First-principles data

* W2CSi (No. 187): PET-OMAD-S (machine-learned potential) polycrystalline shear modulus in the Voigt-Reuss-Hill approximation 158.5 GPa, Young's modulus E in the Hill approximation 400.3 GPa, C11 429.3 GPa, C12 205.7 GPa, C13 195.7 GPa, C33 479.2 GPa
* alpha-MgH2: LDA cell volume per atom 10 Å³ per atom; vs experiment: volume = 10.27 Å³/atom (diffraction)
* Ti2AgAl (No. 139): PBE (remark: doubtful: it includes the strain energy of another functional's geometry) formation energy from the elements -0.2 eV per atom
* WMoN2 (P-6m2): PET-OMat-S (machine-learned potential) cell volume per atom 10 Å³ per atom